Computed values

With r²SCAN+U, we obtain for monoclinic Li₄Ni₃CoP₄O₁₆ (Pm) a cell volume per atom of 10 A^3/atom.
With r2SCAN, we obtain for Sc3Co2 (C2/m) a cell volume per atom of 18 A^3/atom.
With r²SCAN+rVV10, we obtain for trigonal In₂VSe₄ (indium vanadium selenide) (P3̄m1) a cell volume per atom of 26 A^3/atom.
Calculations on cubic Co₄SnS₈ (cobalt tin sulfide) (F4̄3m) with r2SCAN yield a cell volume per atom of 18 A^3/atom.
Calculations on Ca3GeN3 (R-3) with r2SCAN yield a cell volume per atom of 16 A^3/atom.
With HSE06+D3, we obtain for rhombohedral Bi₈Se₃ (bismuth selenide) (R3̄m) a cell volume per atom of 30 A^3/atom.
Calculations on orthorhombic VTe₃ (vanadium telluride) (Cmcm) with r²SCAN+rVV10 yield a cell volume per atom of 25 A^3/atom.
With r2SCAN, we obtain for orthorhombic Mn-Fe compound Mn₅Fe₃ (Cmmm) a cell volume per atom of 13 A^3/atom.
With HSE06, we obtain for orthorhombic TiVO₄ (titanium vanadium oxide) (C222₁) a cell volume per atom of 11 A^3/atom.
With r²SCAN+rVV10, we obtain for trigonal Ca₅O₆H₂ (P3̄m1) a cell volume per atom of 13 A^3/atom.
With r2SCAN, we obtain for rhombohedral Zr₂B (zirconium boride) (R3̄m) a cell volume per atom of 17 A^3/atom.
Calculations on perovskite MnVO3 (Pnma) with r²SCAN+U yield a cell volume per atom of 10 A^3/atom.
Calculations on hexagonal WN₂ (tungsten nitride) (P6₄22) with r2SCAN yield a cell volume per atom of 21 A^3/atom. As measured, WN2 (R-3m) has a volume of 13.18 Å³/atom (diffraction).
Calculations on monoclinic RbAg₃Te₂ (rubidium silver telluride) (C2/m) with r2SCAN yield a cell volume per atom of 29 A^3/atom. Measurements on it find a volume of 28.47 Å³/atom (diffraction).
Calculations on K5SnAs3 (P21/c) with r²SCAN+rVV10 yield a cell volume per atom of 32 A^3/atom. Measurements on K5SnAs3 (P21/c) find a volume of 32.29 Å³/atom (293 K, diffraction).
With r²SCAN+rVV10, we obtain for sulvanite NbCu₃S₄ a cell volume per atom of 20 A^3/atom. Experiment gives it a volume of 20.80 Å³/atom (294 K, diffraction).
With r2SCAN, we obtain for orthorhombic Fe-Ga-Al compound FeGaAl (Pmmm) a cell volume per atom of 15 A^3/atom.
With r2SCAN, we obtain for monoclinic Ca₂Cu₂Si (calcium copper silicide) (C2/c) a cell volume per atom of 20 A^3/atom.
Calculations on PbBiSe2Br (C2/m) with HSE06 yield a cell volume per atom of 32 A^3/atom.
Calculations on trigonal Ca₆N₃H₂Br (P3̄m1) with r2SCAN yield a cell volume per atom of 17 A^3/atom.
Calculations on orthorhombic Mg₂BiN (magnesium bismuth nitride) (Imma) with r²SCAN+rVV10 yield a cell volume per atom of 18 A^3/atom.
With r2SCAN, we obtain for orthorhombic V-Mn-Al compound V₃Mn₄Al (Pmmm) a cell volume per atom of 14 A^3/atom.
With r2SCAN, we obtain for Ba2Bi2O5 (P21/c) a cell volume per atom of 19 A^3/atom.
Calculations on double perovskite Ba2MgWO6 (Fm-3m) with r2SCAN yield a cell volume per atom of 13 A^3/atom. Experimentally, it has a volume of 13.35 Å³/atom (diffraction).
With r2SCAN, we obtain for trigonal Ca₂SrBaSi₂O₈ (P3̄) a cell volume per atom of 15 A^3/atom.
Calculations on orthorhombic Ga₂GeO₅ (Pnnm) with r2SCAN yield a cell volume per atom of 12 A^3/atom.
With r2SCAN, we obtain for 5H-VBaO₃ a cell volume per atom of 13 A^3/atom.
Calculations on tetragonal ZnMgSi₂P₄ (I4̄) with r2SCAN yield a cell volume per atom of 20 A^3/atom.
With r2SCAN, we obtain for hexagonal TaMnGe (tantalum manganese germanide) (P6̄2m) a cell volume per atom of 15 A^3/atom.
With r2SCAN, we obtain for orthorhombic SnCu₂TeS₂ (Cmc2₁) a cell volume per atom of 23 A^3/atom.
With r2SCAN, we obtain for monoclinic Ca₂Pt₂Ge (calcium platinum germanide) (C2/c) a cell volume per atom of 21 A^3/atom.
With r²SCAN+rVV10, we obtain for Sr3SnCl8 (Pm) a cell volume per atom of 25 A^3/atom.